Calculated properties

PbSe2 [I4/mcm]
functional: optB88-vdW
remark: without LO-TO splitting
highest optical phonon frequency at Γ: 248 cm^-1

Mo5V3 [P4/mmm], external pressure of 12 GPa
functional: PET-OMat-S (machine-learned potential)
remark: without LO-TO splitting
highest optical phonon frequency at Γ: 317 cm^-1

Pb3Mg2S5 [R-3m]
functional: GGA-PBEsol
remark: without LO-TO splitting
highest optical phonon frequency at Γ: 317 cm^-1

Cd3AsClI2 [Pm], in the unit cell of Cd3SbClI2
functional: r²SCAN
remark: without LO-TO splitting
highest optical phonon frequency at Γ: 210 cm^-1

Sn4PdCo [P4/mmm]
functional: MACE-MPA-0 (machine-learned potential)
remark: without LO-TO splitting
highest optical phonon frequency at Γ: 177 cm^-1

SrCsH2F [P4/mmm]
functional: r2SCAN+D3(BJ)-ATM
remark: without LO-TO splitting
highest optical phonon frequency at Γ: 1075 cm^-1

W4ZrSc [F-43m], -1.5% equibiaxial strain in (111)
functional: r²SCAN
remark: without LO-TO splitting
highest optical phonon frequency at Γ: 262 cm^-1

Al4GaInN3P3 [Cm], -1.5% strain applied along the [100] axis
functional: GGA-PBEsol
remark: without LO-TO splitting
highest optical phonon frequency at Γ: 698 cm^-1

V2TaC [Cmcm]
functional: HSE
remark: without LO-TO splitting
highest optical phonon frequency at Γ: 588 cm^-1

Ir2Nb3Zr3 [Pmm2]
functional: GGA-PBEsol
remark: without LO-TO splitting
highest optical phonon frequency at Γ: 282 cm^-1

Hf3As4 [I-43d]
functional: GGA-PBEsol
remark: without LO-TO splitting
highest optical phonon frequency at Γ: 220 cm^-1

AlCd2LiSe4 [I-4], external pressure of 2 GPa
functional: r²SCAN
remark: without LO-TO splitting
highest optical phonon frequency at Γ: 395 cm^-1

BaK2S2 [I4/mmm]
functional: WC
remark: without LO-TO splitting
highest optical phonon frequency at Γ: 242 cm^-1

CuKC2 [P4/mmm]
functional: HSE
remark: without LO-TO splitting
highest optical phonon frequency at Γ: 2037 cm^-1
measured: CuKC2 (P42/mmc): highest zone-centre phonon = 1959 cm⁻¹ (powder, Raman)

9R Cu
functional: r²SCAN
remark: without LO-TO splitting
highest optical phonon frequency at Γ: 233 cm^-1

Sn2HfS5Se [Cm], -1.5% strain applied along the [001] axis
functional: r2SCAN+D3(BJ)
remark: without LO-TO splitting
highest optical phonon frequency at Γ: 334 cm^-1